Computed values

compound; symmetry; system; expt.; functional; remark; result
hafnium gallium carbide (Hf2GaC); R-3m, #166; -; -; r2SCAN; -; "a 3.278 Å; unit-cell edge length c 20.80 Å; D_calc 11.30 g/cm^3; mean nearest-neighbour distance 2.429 Å; mean interatomic distance between gallium and its 12 nearest neighbouring atoms 3.096 Å"
yttrium titanium germanide (YTiGe); P4/nmm, #129; -; a = 4.034, c = 7.6 Å (powder X-ray diffraction); PBEsol; -; "D_calc 5.700 g/cm^3; mean nearest-neighbour distance 2.795 Å; a 4.011 Å; unit-cell edge length c 7.586 Å; mean interatomic distance between yttrium and its 9 nearest neighbouring atoms 3.115 Å"
LaCo2BC; I4mm, #107; -; -; PBEsol+U; -; near-Fermi-level density of states (DOS, window half-width ≈ 0.4 eV) 0.431 states/eV per atom
intermetallic NbIn; R-3m, #166; -; -; SevenNet-l3i5 (machine-learned potential); -; formation energy per atom 0.16 eV/atom
manganese cobalt aluminum germanide (Mn2Co4AlGe); P4/nmm, #129; superlattice with 2/2 periodicity; -; PBEsol+DMFT; -; calculated Eg 0.00 eV
intermetallic MnCo2Al4; P4/mmm, #123; -; -; MVS; not the ground state; net magnetization 0.47 μ_B/atom
lanthanum aluminum telluride (LaAlTe2); Pm, #6; -; -; HSE06; -; calculated Eg 0.68 eV
NaSrZnBi; F-43m; -; -; PET-MAD-S 1.6 (machine-learned potential); -; "Hill-averaged shear modulus GH 9.72 GPa; Hill Young's modulus EH 25.96 GPa; elastic constant C11 43.77 GPa; elastic constant C12 17.43 GPa; elastic constant C44 7.93 GPa; highest zone-center phonon frequency of the computed cell 134.2 cm⁻¹"
intermetallic Ta4MoWFe2; P4/mmm, #123; superlattice with 2/2 periodicity; -; r2SCAN; doubtful: differences from other cells or methods may come from unequal k-meshes, smearings or other settings; net magnetization 0.26 μ_B/atom
tantalum niobium sulfide (TaNbS4); R3m, #160; superlattice with 2/2 periodicity; -; r²SCAN+D3(BJ); -; near-Fermi-level density of states (DOS, window half-width ≈ 0.4 eV) 0.538 states/eV per atom
SiGeS4; P-3m1, #164; superlattice with 1/1 periodicity; -; SCAN; -; harmonic mean of the directional hole effective masses 0.512 m_0
3R-MoSe2; -; -; MoSe2 (P63/mmc): formation enthalpy = -234.2 kJ/mol (powder, 298.15 K, fluorine-combustion calorimetry); RPA@r²SCAN; -; formation energy per atom -0.74 eV/atom